Formula; Symmetry; System; Functional; Result; measured
NaCoN (sodium cobalt nitride); P21/c; -; r²SCAN; "largest local moment 1.26 μB; spontaneous magnetization 0.00 T; FM stabilisation energy against the most favourable competing order -134 meV per magnetic atom"; -
intermetallic Pd2AgSn; Fm-3m; -; r²SCAN; formation enthalpy -0.38 eV per atom; -
CrVO4 (chromium vanadium oxide); Cc; start: HSE06; DFT (HSE06); energy gap Eg of the HSE06 starting point for one-shot GW 2.07 eV; -
BaPdC2; P4/nmm; -; r²SCAN; "density 4.91 g/cc; decomposition energy ΔEd (compound minus competing phases) 105 meV/atom; cohesion energy 5.58 eV per atom"; -
Mg3Fe9Cr4O24 (magnesium iron chromium oxide); R3; -; r²SCAN; total magnetic moment per atom 0.20 μB per atom; -
CsCl-type NdTl; -; -; PBE; formation enthalpy -0.39 eV per atom; -
Cs2MnP2 (cesium manganese phosphide); Ibam; -; PBE; "density 3.80 g/cc; decomposition energy ΔEd (compound minus competing phases) 43 meV/atom; cohesion energy 2.85 eV per atom; Fermi-level density of states 0.71 per eV per atom"; -
ThMnC; P42/mmc; -; PBE; "largest local moment 2.21 μB; spontaneous magnetization 0.00 T; magnitude of the spin polarisation of the Fermi-level density of states 0.0 %; FM stabilisation energy against the most favourable competing order -43 meV per magnetic atom"; -
Li4V2O7 (lithium vanadium oxide); C2/m; -; PBE; "density 2.22 g/cc; cohesion energy 5.40 eV per atom"; -
Ni3Fe2Te2O12; R3; -; r²SCAN; "density 6.21 g/cc; decomposition energy ΔEd (compound minus competing phases) 47 meV/atom; cohesion energy 4.51 eV per atom"; -
half-Heusler HfCoSb; F-43m; -; HSE06; calculated band gap Eg 1.48 eV; -
PbPdF4 (lead palladium fluoride); P42/mmc; -; r²SCAN; formation enthalpy -1.92 eV per atom; -
MgZn3Te4 (magnesium zinc telluride); Pmn21; -; r2SCAN+rVV10; formation enthalpy -0.64 eV per atom; -
Li3Co2(PO4)(P2O7); P1; -; r2SCAN+U; "largest local moment 2.59 μB; spontaneous magnetization 0.00 T; FM stabilisation energy against the most favourable competing order -3 meV per magnetic atom"; -
brezinaite (Cr3S4); -; -; r²SCAN; volume 17.3 A^3/atom; volume 15.71 Å³/atom (diffraction)
TiW2O6 (titanium tungsten oxide); P42/mnm; -; PBEsol; total magnetic moment per atom 0.00 μB per atom; -
Be2As2O7; P-3; -; r2SCAN+rVV10; formation enthalpy -1.83 eV per atom; -
NaBeN (sodium beryllium nitride); Cmce; -; r²SCAN; formation enthalpy -0.75 eV per atom; -
LaBiCo2O6 (lanthanum bismuth cobalt oxide); P4mm; -; r2SCAN+U; volume 13.2 A^3/atom; -
Co2F7 (cobalt fluoride); C2/c; -; r2SCAN+U; total magnetic moment per atom 0.00 μB per atom; -
Zr2BeB3 (zirconium beryllium boride); P6/mmm; -; r²SCAN; total magnetic moment per atom 0.00 μB per atom; -
CrB-type SrSi; Cmcm; -; r²SCAN; "density 3.47 g/cc; cohesion energy 3.78 eV per atom; Fermi-level density of states 0.28 per eV per atom"; density 3.47 g/cm³ (CrB type (CaSi isotype), single crystal, X-ray density)
2H-LiNbSe2; P63/mmc; -; r²SCAN; volume 18.2 A^3/atom; -
LaMnPO; P4/nmm; -; r²SCAN; total magnetic moment per atom 0.00 μB per atom; -